| Compound | Symmetry | Case | measured | Theory | Remark | Result |
|---|---|---|---|---|---|---|
| disodium peroxide (NaO) | P6_3/mmc | S on the O site (SO), 1 out of 16 | - | optB88-vdW | doubtful: it includes the strain energy of another functional's geometry | substitution energy E_sub 0.94 eV |
| SnRuCa | - | (100) film, thickness t ≈ 9 Å (ordered-cell indices), Cd substitution at the outermost Ca sites | - | DFT-PBEsol | doubtful: a label or description may not fit the structure that was computed | distance from a substituted site to the nearest host atom in the film 2.779 Å |
| dicobalt boride (Co2B) | I4/mcm | (100) facet, 7.4 Å thick | - | DFT-PBEsol | - | ⟨dNN⟩ 2.029 Å; z_max − z_min of the slab's atomic positions 6.311 Å; shortest interatomic distance 1.991 Å |
| InTi8 | I4/mmm | (001) facet, 3.9 Å thick | - | DFT-r2SCAN | - | ⟨dNN⟩ 2.697 Å; z_max − z_min of the slab's atomic positions 2.563 Å; shortest interatomic distance 2.634 Å |
| IrRu3 | P-6m2 | (11-20) facet, 8.1 Å thick | - | DFT-HSE06 | doubtful: it includes the strain energy of another functional's geometry | γ_surf 3.80 J m-2 |
| InZnBa | C2/m | (010) facet, 7.5 Å thick | - | DFT-r2SCAN | - | work function 2.94 eV |
| rubidium indium selenide (RbInSe2) | C2/m | - | RbInSe2 (C2/c): volume = 32.77 Å³/atom (diffraction) | DFT-PBEsol | - | atomic volume 28.3 Å³ per atom |
| HfSr3Ge2O9 | P-3m1 | S on the O site (SO) (next to 1 Ge and 1 Hf), 1 out of 27 | - | SevenNet-0 (machine-learned potential) | - | substitution energy E_sub 3.89 eV |
| ScY4S5 | I4/mmm | neutral missing S atom (VS) (next to 6 Y), supercell of 50 atoms | - | DFT-r2SCAN | - | average outward displacement of the defect's nearest neighbors -0.013 Å; maximum host-atom displacement 0.044 Å |
| Mo2La2O7 | I4_1/amd | Se on the O site (SeO) (next to 2 Mo), 1 out of 28 | - | DFT-r2SCAN | - | a 7.539 Å; c lattice constant 10.85 Å; average nearest-neighbor distance at the 2-coordinate dopant site 2.443 Å; relative change in volume per atom 3.710 % |
| FeTa2B2 | P4/mbm | - | - | DFT-r2SCAN | - | mean density of states in a window of roughly ±0.4 eV centred on EF 0.324 states/eV per atom; spin polarization ratio near the Fermi energy 18.50 %; maximum site-projected spin moment 2.123 μB |
| CoMnNbHf | F-43m | (110) facet, 8.7 Å thick | - | TASK | - | net magnetic moment μ 0.67 Bohr magnetons per atom |
| GaZn2 | I4/mmm | Cd on the Ga site (CdGa), 1 out of 9 | - | DFT-PBEsol | - | mean density of states in a window of roughly ±0.4 eV centred on EF 0.256 states/eV per atom |
| GaZn3Sr | I4mm | neutral O interstitial defect (O_i), supercell of 25 atoms | - | DFT-PBEsol | - | mean density of states in a window of roughly ±0.4 eV centred on EF 0.348 states/eV per atom |
| Sn2GaAs | I-42d | - | - | SevenNet-l3i5 (machine-learned potential) | - | shear modulus (VRH average) 6.85 GPa; VRH Young's modulus 19.35 GPa; single-crystal elastic constant C11 47.47 GPa; single-crystal elastic constant C12 31.92 GPa; single-crystal elastic constant C13 32.04 GPa; single-crystal elastic constant C33 48.93 GPa |
| ZnNiCoZr | F-43m | - | - | DFT-PBEsol | - | lowest zone-centre optic mode frequency (negative when imaginary) 160.1 1/cm |
| CaPtPdGa2 | I-4m2 | neutral Ca vacancy, 25-atom cell | - | DFT-r2SCAN | - | mean density of states in a window of roughly ±0.4 eV centred on EF 0.442 states/eV per atom |
| Cd2Gd | P6/mmm | - | - | DFT-r2SCAN | - | mean density of states in a window of roughly ±0.2 eV centred on EF 0.593 states/eV per atom; Fermi-surface average of vF 4.869 10⁵ m/s; spin polarization ratio near the Fermi energy 23.87 %; maximum site-projected spin moment 7.477 μB |
| Si2SSe3 | Cm | Sb substituting for Si, 12.5% Sb | - | B3PW91 | doubtful: the cells may be in different spin or electronic states, so their differences needn't come from the stated change | calculated widest band gap in the vicinity of the Fermi level 1.118 eV; calculated highest occupied to lowest unoccupied eigenvalue gap 0.000 eV |
| BaCa2Mg9 | C2/m | Sn substituting for Mg (site 2 of 3), 1 in 27 | - | PET-OMat-S (machine-learned potential) | - | substitution energy E_sub -0.70 eV |
| Y4ZrN5 | I4/m | - | - | MS-PBEl | - | mean density of states in a window of roughly ±0.4 eV centred on EF 0.143 states/eV per atom |
| Sn2AuCu4Ag | Amm2 | neutral antisite Sn on the Cu sublattice (SnCu) (site 1 of 2), supercell of 32 atoms | - | BEEF-vdW | - | mean density of states in a window of roughly ±0.4 eV centred on EF 0.269 states/eV per atom |
| SnCdCu2SSe3 | Cm | Bi on the Se site (BiSe) (site 2 of 2), 1 out of 12 | - | DFT-HSE06 | doubtful: it includes the strain energy of another functional's geometry | substitution energy E_sub 2.24 eV |
| Np4SO3 | Pm-3m | Br on the S site (BrS), 1 out of 4 | - | DFT-r2SCAN | - | total spin moment per cell 62.02 μB; maximum site-projected spin moment 3.862 μB |